DFT results

compound  symmetry  system  theory  remark  result  experiment
tetragonal IrRh3  I4/mmm  substitutional Mn impurity at the Rh site (Mn_Rh) (site 1 of 2), sublattice concentration 1/24  HSE06  doubtful: it includes the strain energy of another functional's geometry  ΔE_sub -1.0 eV  -
triclinic FeCo4Ni7  P-1  (001) slab, 12.0 Å thick film  HSE03  -  mean density of states in a window of roughly ±0.2 eV centred on E_F 0.226 states/eV per atom; spin polarization near E_F -10.98 %; maximum spin magnetic moment on a single atom 3.355 Bohr magnetons  -
rhombohedral Mg6In8Ga  R-3  neutral In vacancy (V_In) (next to 1 Ga, 7 In and 5 Mg), 30-site supercell  rVV10  -  mean density of states in a window of roughly ±0.4 eV centred on E_F 0.424 states/eV per atom  -
D019 Fe3Ge  P63/mmc  -  HSE06  -  mean density of states in a window of roughly ±0.4 eV centred on E_F 0.335 states/eV per atom; spin polarization near E_F -35.86 %; maximum spin magnetic moment on a single atom 3.106 Bohr magnetons  ordered moment 2 μB (hexagonal kagome, Mn3Sn type, for Fe)
monoclinic Sb3AsTe3  C2/m  neutral Te vacancy (V_Te) (site 1 of 3), 42-site supercell, all Δμ = 0 relative to the elemental phases  PET-OMAD-S (machine-learned potential)  doubtful: it includes the strain energy of another functional's geometry  energy of formation 1.7 eV  -
rhombohedral Mg4RhPd2Au  R-3m  -  r2SCAN  -  calculated band-gap energy 0.0 eV  -
rhombohedral Zr3N2  R-3c  (0001) slab, 10.4 Å thick film  LDA  -  mean density of states in a window of roughly ±0.2 eV centred on E_F 0.768 states/eV per atom  -
rhombohedral Hf3S2SeTe3  R3  -  PET-MAD-S 1.6 (machine-learned potential)  doubtful: it includes the strain energy of another functional's geometry  E_form -1.4 eV/atom  -